formula; space group; system; method; volume per atom [A^3/atom]; lab value
RuO2; P42/mnm; -2.25% biaxial strain in the (001) plane; PBEsol; 10.0; unstrained RuO2 (P42/mnm): volume 10.45 Å³/atom (diffraction)
molybdenum mononitride (MoN); P6₃/mmc, No. 194; at 6 GPa; TPSS; 9.9; MoN (P63mc) at ambient pressure: volume 10.01 Å³/atom (diffraction)
Ti4Cu3Hg; I4/mmm; -; PBEsol; 14.7; -
NaGaAs; C2/m; -3% biaxial strain in the (001) plane; PET-OMat-S (machine-learned potential); 23.3; -
dicobalt boride (Co₂B); I4/mcm, No. 140; at 8 GPa; LDA; 7.9; Co2B (I4/mcm) at ambient pressure: volume 8.85 Å³/atom (diffraction)
Y4Ti4Si3Ge; I4mm; -; PBEsol; 20.1; -
La₆Sn₂ON; Fm3̄m, No. 225; -; SevenNet-l3i5 (machine-learned potential); 26.6; -
TaPd₃Si₂; P4/mmm, No. 123; -; r²SCAN+D3(BJ)-ATM; 14.5; -
Zr₃Bi₂; R3̄m, No. 166; -; r2SCAN; 26.0; -
ZrMnCoGe; F-43m; -; PET-OMat-S (machine-learned potential); 13.7; -
MnNbVO₆; P1, No. 1; -; HSE06; 14.5; -
BaAl₃; Pmmm, No. 47; -; PBEsol; 23.1; -
Ca2Cu3; P-3m1; -; WC; 22.7; -
CsLaCdTe₃; Cmcm, No. 63; -; r²SCAN+SOC; 41.0; volume 39.28 Å³/atom (293 K, diffraction)
NaLiSrBr₄; Cm, No. 8; -; WC; 30.8; -
LiIrS₂; P3̄m1, No. 164; -; GAM; 16.3; -